When Nb₅W₃ intermetallic (space group #123) is calculated with r²SCAN+SOC, the average volume per atom is 17.1 Å^3/atom.
We ran r²SCAN+rVV10 on S1 Se7 W1 Zr3 (space group #6) and found that its ⟨d⟩ from the Zr site to its 6 NNs is 2.673 Å.
When Zr₂Ti₂PbGa intermetallic (space group #107) is calculated with PBEsol+DMFT, the largest screened d-shell local moment in the paramagnetic phase is 0.475 Bohr magnetons, the largest equal-time local magnetic moment of any d shell is 1.698 Bohr magnetons and the mass enhancement factor is 1.306.
We ran TASK on the magnesium cadmium mercury sulfide MgCdHg₃S₅ (space group #160) and found that its computed minimum direct energy gap is 1.148 eV.
We ran DFT (LDA) on the nickel gallium oxide NiGaO₃ (space group #194) (under biaxial strain of -1% in the (112̄0) plane) and found that its magnetic moment per atom is 0.20 Bohr magnetons per atom.
We ran DFT-PBEsol on the cesium zinc titanium telluride Cs₂ZnTiTe₄ (space group #121) and found that its bulk modulus B0 is 19 GPa.
We ran HSE06+D3(BJ) on Janus SnSSe and found that its computed bandgap energy is 1.66 eV. As measured, SnSSe (alloy, P-3m1) has a band gap of 1.59 eV (nanostructure, diffuse reflectance).
When the lithium silver indium telluride LiAgIn₂Te₄ (space group #82) is calculated with DFT-PBEsol (remark: doubtful), the static relative permittivity is 11.8.
When PtFe₂Pd intermetallic (space group #123) is calculated with WC (remark: doubtful: it includes the strain energy of another functional's geometry), the mixing enthalpy with respect to Pm3̄m PtPd₃ and Pm3̄m PtFe₃ is -96.46 meV/atom.
We ran DFT (r2SCAN) on CrB-type YGe (under biaxial strain of -0.8% in the (001) plane) and found that its lattice parameter along the a axis is 4.246 Å, its unit-cell parameter b is 10.65 Å, its lattice constant c is 3.978 Å, its D_calc is 5.966 g/cm3, its mean NN distance is 2.817 Å and its shortest Ge–neighbor distance in the first coordination shell is 2.687 Å. Experimentally, YGe (Cmcm) has a = 4.262, b = 10.694, c = 3.941 Å (powder, diffraction, on the paper's own axes).
We ran DFT-PBEsol on matlockite-type BaFCl (space group P4/nmm) and found that its static relative permittivity is 9.0.
We ran DFT (LDA) on LiYAuTl intermetallic (space group #216) and found that its average volume per atom is 19.1 Å^3/atom.
We ran DFT-PBEsol on BaGa3Si (space group I4mm) and found that its formation energy is -0.42 eV/atom.
We ran rigid-ion Morse (force field) on the strontium calcium magnesium oxide Sr₂CaMgO₄ (space group #65) and found that its Hill shear modulus is 45.93 GPa, its aggregate Young's modulus Y (VRH) is 115.6 GPa, its highest Gamma-point phonon wavenumber of the calculated cell is 573.5 1/cm, its Poisson's ratio (Voigt–Reuss–Hill average) is 0.259, its longitudinal sound velocity vl (polycrystalline) is 5.734 km s⁻¹ and its polycrystalline transverse sound velocity is 3.273 km s⁻¹.
When Zr₃Zn intermetallic (space group #47) is calculated with DFT (r2SCAN) (remark: doubtful), the average electron speed at the Fermi level is 2.643 10⁵ m/s.
We ran TASK on N1 O1 V1 (space group #14) and found that its electron band mass is 2.06 m₀.